With DFT-r2SCAN, we obtain for a P-on-O substitution (site 2 of 3) in K1 La1 O6 Ti2 (Imm2) (site fraction 1/24) a lattice constant a of 5.523 Å, a lattice constant b of 8.077 Å, a lattice constant c of 5.569 Å, a mean distance from the doped site to its 2 nearest neighbours of 2.323 Å and a change in volume per atom of 4.382 %. With DFT-r2SCAN, we obtain for a Sb-on-Zr substitution (site 1 of 4) in Te6 Zr5 (P-3m1) (site fraction 1/15) a lattice constant a of 12.05 Å, a lattice constant c of 7.108 Å, a mean distance from the doped site to its 6 nearest neighbours of 3.040 Å and a change in volume per atom of 2.969 %. With DFT-PBEsol, we obtain for a Bi-on-Ni substitution in B2 NiMn (dopant: Bi, 25%) (remark: doubtful) a lattice constant a of 2.992 Å, a mean distance from the doped site to its 8 nearest neighbours of 2.645 Å and a change in volume per atom of 13.46 %. Calculations on Sc2 Sn1 (P4/nmm) with DFT-r2SCAN yield a lattice constant a of 4.278 Å, a lattice constant c of 7.835 Å, a density of 4.833 g/cm³, a mean distance to the nearest neighbour of 3.003 Å and a mean distance from Sn to its 9 nearest neighbours of 3.051 Å. Calculations on a substitutional Cu dopant in face-centered cubic Ru (site fraction 1/27) with DFT-r2SCAN yield a lattice constant a of 3.780 Å, a mean distance from the doped site to its 12 nearest neighbours of 2.703 Å and a change in volume per atom of -0.324 %. With DFT-HSE06, we obtain for Cd1 S5 Zn4 (Cm) a lattice constant a of 12.93 Å, a lattice constant b of 3.887 Å and a lattice constant c of 9.563 Å. With DFT-HSE06, we obtain for O8 Si3 Ti1 (P3) a lattice constant a of 5.248 Å and a lattice constant c of 8.868 Å. With DFT-PBEsol, we obtain for a Nb-on-Ti substitution in anatase (TiO2) (10% Nb-doped, under -1% (001) epitaxial strain) a lattice constant a of 3.736 Å, a lattice constant c of 9.812 Å, a mean distance from the doped site to its 6 nearest neighbours of 1.966 Å and a change in volume per atom of 0.966 %. Calculations on a Sn-on-P substitution in O4 P1 Tl3 (P63) (site fraction 1/4) with DFT-r2SCAN yield a lattice constant a of 8.619 Å, a lattice constant c of 5.097 Å, a mean distance from the doped site to its 4 nearest neighbours of 1.958 Å and a change in volume per atom of 2.345 %. Calculations on a Fe-on-Cr substitution in Cr1 Zn1 Zr2 (P4/mmm) (site fraction 1/8) with DFT-r2SCAN yield a lattice constant a of 3.293 Å, a lattice constant c of 6.803 Å and a change in volume per atom of 4.089 %. With DFT-r2SCAN, we obtain for an As-on-Se substitution (site 2 of 2) in Pb4 S1 Se3 (P4/mmm) (site fraction 1/12) a lattice constant a of 4.315 Å, a lattice constant c of 12.27 Å, a mean distance from the doped site to its 6 nearest neighbours of 3.009 Å and a change in volume per atom of -0.832 %. With DFT-r2SCAN, we obtain for As2 Cd1 (I4122) a lattice constant a of 8.053 Å, a lattice constant c of 4.710 Å, a density of 5.702 g/cm³, a mean distance to the nearest neighbour of 2.537 Å and a mean distance from Cd to its 4 nearest neighbours of 2.724 Å. Experiment gives it a = 7.95, c = 4.67 Å (powder, X-ray diffraction) and a density of 5.64 g/cm³ (tetragonal). With DFT-r2SCAN, we obtain for Cu substituting for Zn in NaLiZnO2 (P3m1) (1 in 9) a lattice constant a of 3.279 Å, a lattice constant c of 5.746 Å, a mean distance from the doped site to its 4 nearest neighbours of 1.995 Å and a change in volume per atom of 0.012 %. With DFT-r2SCAN, we obtain for Ta5Ru6Ni (Immm) a lattice constant a of 4.292 Å, a lattice constant b of 6.617 Å and a lattice constant c of 12.85 Å. Calculations on a Se-on-S substitution (site 3 of 4) in Ge1 K1 S4 Y1 (P21) (site fraction 1/16) with DFT-HSE06 yield a lattice constant a of 6.535 Å, a lattice constant b of 6.721 Å, a lattice constant c of 8.744 Å, a mean distance from the doped site to its nearest neighbour of 2.339 Å and a change in volume per atom of 1.081 %. Calculations on a Si-on-Al substitution (site 2 of 3) in Al3 Ga2 In2 N7 (R3m) (dopant: Si, 11.1%) with DFT-r2SCAN yield a lattice constant a of 3.223 Å, a lattice constant c of 56.38 Å, a mean distance from the doped site to its 4 nearest neighbours of 1.810 Å and a change in volume per atom of -0.207 %. Calculations on Al1 As1 In3 P3 (R3m) with DFT-r2SCAN yield a lattice constant a of 4.134 Å and a lattice constant c of 81.11 Å. Calculations on Al1 Cu2 Ga1 Te4 (I-4) with DFT-r2SCAN yield a lattice constant a of 6.041 Å and a lattice constant c of 12.00 Å. With DFT-r2SCAN, we obtain for Li substituting for Sc in rock-salt ScS (Fm-3m) (12.5% Li) a lattice constant a of 5.209 Å, a mean distance from the doped site to its 6 nearest neighbours of 2.588 Å and a change in volume per atom of -0.474 %. Calculations on a Cs-on-Ba substitution in Ba1 Bi1 H1 K2 (P2/m) (site fraction 1/6) with DFT-r2SCAN yield a lattice constant a of 5.324 Å, a lattice constant b of 5.331 Å, a lattice constant c of 5.817 Å, a mean distance from the doped site to its 2 nearest neighbours of 3.180 Å and a change in volume per atom of 1.798 %. With DFT-r2SCAN, we obtain for a Cl-on-O substitution (1-fold site) in Ba1 O8 S2 Sr1 (P-3m1) (site fraction 1/24) a lattice constant a of 5.453 Å, a lattice constant c of 8.096 Å, a mean distance from the doped site to its nearest neighbour of 2.665 Å and a change in volume per atom of 2.365 %. With DFT-r2SCAN, we obtain for In1 Pt1 (Pm-3m) a lattice constant a of 3.283 Å, a density of 14.55 g/cm³, a mean distance to the nearest neighbour of 2.843 Å and a mean distance from Pt to its 8 nearest neighbours of 2.843 Å. With DFT-r2SCAN, we obtain for Cs2ZrBr5I (I4mm) a lattice constant a of 7.906 Å and a lattice constant c of 11.15 Å. Calculations on RbNa2Cu3P2 (R-3m) with DFT-r2SCAN yield a lattice constant a of 5.317 Å and a lattice constant c of 19.88 Å. With r2SCAN+D3(BJ), we obtain for C1 S2 V2 (R-3m) a lattice constant a of 3.047 Å and a lattice constant c of 25.14 Å. With rVV10, we obtain for Ta2CrSe4Te2 (P3m1) (remark: not the ground state; doubtful) a lattice constant a of 3.503 Å and a lattice constant c of 20.47 Å. Calculations on Ga2 Mg1 Zn6 (Immm) with DFT-r2SCAN yield a lattice constant a of 3.052 Å, a lattice constant b of 7.442 Å and a lattice constant c of 12.82 Å. With DFT-r2SCAN, we obtain for NbPt3 (P21/m) a lattice constant a of 4.894 Å, a lattice constant b of 5.570 Å, a lattice constant c of 9.342 Å and a β of the conventional cell of 100.7 °. Measurements on it find b = 5.537 Å (on the paper's own axes). Calculations on a (110) thin film of Au2 Ni1 Zn1 (~8 Å thick) with DFT-PBEsol yield a lattice constant a of 4.032 Å, a lattice constant b of 7.060 Å, a mean distance to the nearest neighbour of 2.505 Å and a height between the outermost atoms of 6.301 Å. Calculations on ZnMoN2 (P63/mmc) with DFT-r2SCAN yield a lattice constant a of 2.905 Å, a lattice constant c of 10.69 Å, a density of 8.047 g/cm³, a mean distance to the nearest neighbour of 2.130 Å and a shortest distance between two atoms of 2.116 Å. With DFT-r2SCAN, we obtain for an Ag-on-Sn substitution in Cl6 Sn1 Zr1 (R-3) (site fraction 1/4) a lattice constant a of 6.475 Å, a lattice constant c of 17.90 Å, a mean distance from the doped site to its 6 nearest neighbours of 2.749 Å and a change in volume per atom of -3.419 %. Calculations on a Re-on-Si substitution in Si3 Y5 (P63/mcm) (site fraction 1/12) with DFT-r2SCAN yield a lattice constant a of 8.439 Å, a lattice constant c of 6.399 Å, a mean distance from the doped site to its 11 nearest neighbours of 3.127 Å and a change in volume per atom of -0.216 %.